{"compound": "IrSn2", "space_group": "No. 225", "method": "PET-MAD (a learned potential that was trained on r2SCAN), at its own relaxed structure and not DFT's", "formation energy [eV/atom]": -0.3}
{"compound": "Tl2Te3", "space_group": "No. 9", "observed": "Tl2Te3 (C2/c): formation enthalpy -90.2 kJ/mol, or -0.187 eV per atom (at 298 K, by electromotive force measurements)", "method": "DFT (PBE)", "formation energy [eV/atom]": -0.2}